## orthorhombic NaLiC12 (space group Immm), spin-orbit: if heavy
linear response in r²SCAN results
electron-phonon coupling strength: 0.41

## orthorhombic NbGe2 (space group Fddd), spin-orbit: if heavy
linear response in r²SCAN results
electron-phonon coupling strength: 0.48
expt.: NbGe2 (P6222): electron–phonon coupling constant = 0.51 (by McMillan's formula from the critical temperature, from the heat capacity, on a single crystal)

## Mg3B4O (space group R-3m)
linear response in r²SCAN results
electron-phonon coupling strength: 0.67

## monoclinic Ti5C4H (space group C2/m)
linear response in r²SCAN results
electron-phonon coupling strength: 0.26